Simulation summary

When ZnFeCo$_{2}$ intermetallic (space group P4/mmm) is calculated with GGA-PBEsol, the density is 8.938 g cm⁻³, the average distance from each atom to its closest neighbor is 2.435 angstrom, the a is 3.925 angstrom, the c is 2.884 angstrom and the mean interatomic distance between zinc and its 8 nearest neighbouring atoms is 2.435 angstrom.
When CuRh intermetallic (space group R$\bar{3}$m) (1 + 1 superlattice) is calculated with GGA-PBEsol, the direction-averaged ω$_{p}$ is 7.030 eV, the intraband plasma frequency ω$_{p}$ (E ∥ ab) is 7.506 eV, the Drude plasma frequency for light polarized along c is 5.965 eV, the ρ × λ (directional average) is 4.987 10⁻¹⁶ Ω m², the ab-plane ρ × λ is 4.814 10⁻¹⁶ Ω m² and the ρλ figure of merit for c-axis transport is 5.374 10⁻¹⁶ Ω m².
When MoSiC$_{2}$ (space group P6$_{3}$mc) is calculated with PET-OMat-S (machine-learned potential), the formation energy from the elements is 0.3 eV/atom.
When a 2D sheet of MoSe$_{2}$ (molybdenum selenide) (two layers, parallel, Se over Se) is calculated with PBE+D2, the VBM depth below vacuum is 5.3 eV.
We ran GGA-PBEsol on Ni$_{2}$BC (space group Pmma) (1 + 1 superlattice) and found that its average DOS within approximately ±0.4 eV of the Fermi level is 0.434 states/eV per atom.
When TlKTeCl$_{6}$ (space group F$\bar{4}$3m) (1 + 1 superlattice) is calculated with LDA, the harmonic mean of the directional hole effective masses is 2.254 mₑ.
We ran GGA-PBEsol on SnHfPbBaO$_{6}$ (space group P4/mmm) (2 + 2 superlattice) and found that its volume is 14 Å³ per atom.
We ran GGA-PBE on Ni$_{2}$GeAl (space group P4/mmm) and found that its average DOS within approximately ±0.4 eV of the Fermi level is 0.381 states/eV per atom.
As measured, Cs2WBr6 (Fm-3m) has a volume of 34.34 Å³/atom (diffraction). When cubic Cs2WBr6 (space group Fm-3m) is calculated with MACE-MPA-0 (machine-learned potential), the volume is 38 Å³ per atom.
We ran GGA-PBE on SnPb intermetallic (space group P4/mmm) (3 + 3 superlattice) and found that its calculated band gap E$_{g}$ is 0.0 eV.
We ran GGA-PBE on PbSnSeS (space group P4/mmm) and found that its volume is 27 Å³ per atom.
When SrCaCo$_{2}$O$_{4}$ (strontium calcium cobalt oxide) (space group P4/mmm) (2 + 2 superlattice) is calculated with GGA-PBE, the net magnetization is 0.5 μB/atom.
When Mg$_{3}$AsP (space group Cmme) (1 + 1 superlattice) is calculated with GGA-PBEsol, the harmonic mean of the directional hole effective masses is 0.469 mₑ, the arithmetic mean of the Voigt and Reuss shear moduli is 35.90 GPa, the Young's modulus (Voigt–Reuss–Hill average) is 88.56 GPa and the frequency of the highest optical mode at Γ in the computed cell is 370.4 cm-1.
We ran PET-OMat-S (machine-learned potential) on MnFeCo (space group I4mm) and found that its K$_{0}$ is 131 GPa.
When PdPtSi$_{2}$ (palladium platinum silicide) (space group P2$_{1}$/m) (1 + 1 superlattice) is calculated with GGA-PBEsol, the mean interatomic distance between platinum and its 10 nearest neighbouring atoms is 2.659 angstrom and the mean interatomic distance between palladium and its 10 nearest neighbouring atoms is 2.656 angstrom.
Measurements on ZrS2 (P-3m1) find a band gap of 1.68 eV (1T). We ran GW (G₀W₀@PBE) on ZrS$_{2}$ (zirconium sulfide) (space group P$\bar{3}$m1) (remark: doubtful: the step to a band edge, which was taken from another method's bands, may not hold here) and found that its calculated band gap E$_{g}$ is 1.5 eV.
We ran PBE+D3(BJ) on a 2D sheet of ZrSeTe (two layers, parallel, Se over Zr) and found that its a is 3.817 angstrom, its average distance from each atom to its closest neighbor is 2.753 angstrom, its out-of-plane distance between the outermost atoms is 9.980 angstrom and its centre-to-centre interlayer spacing is 6.560 angstrom.
We ran GGA-PBE on Al$_{4}$GaInP$_{2}$As$_{4}$ (space group Pmm2) (1 + 1 superlattice) and found that its harmonic mean of the directional hole effective masses is 0.216 mₑ.
When Sc2TaNbAuAg (space group Cm) (2 + 2 superlattice) is calculated with GGA-PBE, the mean interatomic distance between niobium and its 12 nearest neighbouring atoms is 3.009 angstrom and the mean interatomic distance between tantalum and its 12 nearest neighbouring atoms is 3.000 angstrom.
We ran PBE+D3(BJ) on a 2D sheet of CdBr$_{2}$ (cadmium bromide) (two layers, turned 180°, Br over Br) and found that its binding energy per unit area between the two layers is 0.130 J/m^2.
We ran PBE+D3(BJ) on a 2D sheet of MoSeTe (remark: doubtful) and found that its electron affinity χ is 4.1 eV.
We ran r²SCAN on Ni$_{2}$SnBi intermetallic (space group P$\bar{6}$m2) (1 + 1 superlattice) and found that its volume is 18 Å³ per atom.
We ran HSE on a sheet of PbSe (two layers, parallel, Pb over a hollow) (remark: doubtful) and found that its electron affinity χ is 5.7 eV.
When WGe$_{2}$ (tungsten germanide) (space group I4/mmm) is calculated with r2SCAN+D3(BJ), the formation energy from the elements is 0.1 eV/atom.